Calculated properties

Within PBEsol+D3, Al2Ga3P4Sb [Cm, No. 8] is found to have a computed energy gap of 0.75 eV.

VTe2 [P-6m2] was studied in HSEsol, where its total magnetic moment per atom equals 0.33 μ_B/atom.

Within r²SCAN+rVV10, bismuth disulfide (BiS2) [C2/m, No. 12] (+1.6% [001] uniaxial strain) is found to have a directionally averaged hole effective mass (harmonic mean) of 0.319 m0.

Within mBEEF, AsGa3In2P4 [R3m, No. 160] is found to have a computed energy gap of 0.69 eV.

Ag2Ir5 [I4/mmm, No. 139] was studied in r²SCAN, where its V/N equals 15.0 A^3/atom.

Within DFT-LDA, CoCuRhW [F-43m, No. 216] (with the lattice vectors of NbRhCoCu) is found to have a near-Fermi-level density of states (DOS, window half-width ≈ 0.2 eV) of 0.986 states/eV per atom, a Fermi-surface average of vF of 2.107 10⁵ m/s and a maximum local spin moment of 0.000 μ_B.

ClF3K2Pd [Amm2, No. 38] was studied in DD-r²SCANH, where its computed energy gap equals 6.03 eV.

AlPo2Tl [I4/mcm, No. 140] (biaxially strained by +1.5% in the (001) plane) was studied in HSE, where its strong optical absorption onset E_onset at 10 μm⁻¹ equals 1.938 eV, its spectral reflectance at 589 nm equals 37.39 %, its RI at 589 nm equals 4.006, its extinction coefficient at 589 nm equals 0.731, its RI at 193 nm equals 1.413 and its extinction coefficient at 193 nm equals 2.260.

Se8V9 [P1, No. 1] was studied in r²SCAN, where its heat of formation equals -0.77 eV atom⁻¹.

In the lab, unstrained CuAlO2 (delafossite 3R, R-3m) shows a hole mass of 0.9 m_e (single crystal, in the basal plane, 300 K, ARPES). 3R-copper aluminum oxide (+2% [0001] uniaxial strain) was studied in GGA-PBEsol (remark: doubtful: two programs disagree under PBEsol), where its directionally averaged hole effective mass (harmonic mean) equals 1.768 m0.

Within r²SCAN, BBi2Pd6 [Fm-3m, No. 225] is found to have a heat of formation of -0.23 eV atom⁻¹.

C23H11F5Se2S2 [P-1] was studied in rVV10 (remark: doubtful), where its cell length a equals 8.508 angstrom and its lattice parameter c equals 12.38 angstrom.

Co2FeInN [P4/mmm, No. 123] was studied in OFR2, where its near-Fermi-level density of states (DOS, window half-width ≈ 0.2 eV) equals 0.832 states/eV per atom, its near-EF spin polarization equals -64.50 % and its maximum local spin moment equals 2.077 μ_B.

RuN3O3Br [P63mc] was studied in PET-MAD-S 1.6+D3(BJ) (machine-learned potential), where its VRH shear modulus G equals 7.26 GPa, its polycrystalline Young's modulus (Hill) equals 17.80 GPa, its elastic stiffness c11 equals 22.37 GPa, its elastic stiffness c12 equals 6.42 GPa, its elastic stiffness c13 equals 2.36 GPa and its elastic stiffness c33 equals 30.90 GPa.

Within optB88-vdW, CrIrTe [Cmcm] (at 6 GPa) is found to have a near-Fermi-level density of states (DOS, window half-width ≈ 0.2 eV) of 0.412 states/eV per atom.

Within MACE-MPA-0 (machine-learned potential), Al2CrGe [I4/mmm, No. 139] is found to have a V/N of 14.2 A^3/atom.

Al5NiPtRu3 [P4mm, No. 99] (shear strain of +1.5% between the [001] and [100] directions) was studied in HSEsol+SOC, where its near-Fermi-level density of states (DOS, window half-width ≈ 0.2 eV) equals 0.232 states/eV per atom.

Within optB86b-vdW, Al3Ir2Mn [P4/mmm, No. 123] is found to have a total magnetic moment per atom of 0.26 μ_B/atom.

Within OFR2, PdRhTi6 [Pm-3, No. 200] (with the lattice vectors of V6RhPd) (remark: doubtful: the average over energy may be far from the value at the Fermi level itself, and can even change the other way) is found to have a near-Fermi-level density of states (DOS, window half-width ≈ 0.2 eV) of 1.200 states/eV per atom.

Within r²SCAN+D3(BJ)-ATM, C10H6S2 [P-1, No. 2] (under 0.5 GPa pressure) is found to have a conduction-band effective mass of 1.40 m0.

Within r²SCAN, Au6CdPb [Pmm2, No. 25] is found to have a lowest zone-centre optic mode frequency (negative when imaginary) of 10.09 cm-1.

Within r²SCAN, ordered Ta0.6Nb0.4C [Immm, No. 71] (biaxially strained by +2.25% in the (010) plane, cell otherwise fixed) is found to have an avg. NN distance rNN of 2.237 angstrom, a minimum distance from Nb to its nearest neighbors of 2.237 angstrom and a longest Nb–neighbour distance in the first coordination sphere of 2.306 angstrom.

Within HSE, CoO2Pt [R-3m, No. 166] (remark: doubtful: it includes the strain energy of another functional's geometry) is found to have a heat of formation of -1.11 eV atom⁻¹.

Within PET-MAD-S 1.6+D3(BJ) (machine-learned potential), C10H4N4S4 [P21/c, No. 14] is found to have a lowest zone-centre optic mode frequency (negative when imaginary) of 35.40 cm-1.